formula, symmetry, case, functional, calculated lowest direct band-gap energy E_dir [eV], observed
ScYO₃, R3c, -1.5% uniaxial strain along [0001], DFT (PBEsol), 4.424, -
Al₄Sb₃Bi, P4̄m2, on the lattice of Ga4Sb3Bi, DFT (PBE), 0.747, -
LaGaSc₂O₆, R3, -, DFT (PBE), 4.359, -
BaTiTe₂H₂, Pmm2, +0.75% biaxial strain in the (100) plane, SCAN, 0.308, -
Sc₂Cd₃SnO₈, Cm, +1% uniaxial strain along [001], DFT (PBEsol), 1.191, -
hexagonal lanthanum oxide, P3̄m1, +0.75% uniaxial strain along [1-100], HSE06@PBE, 5.783, "La2O3 (C-form, Ia-3): optical gap = 5.6 eV (film, onset of strong absorption, UV absorption edge)"
α-magnesium sulfate, -, -, DFT-LDA, 5.633, -
cubic perovskite barium zirconate, -, -, GW (G0W0@LDA), 5.156, "smallest direct gap = 4.86 eV (cubic perovskite, UV-visible transmittance)"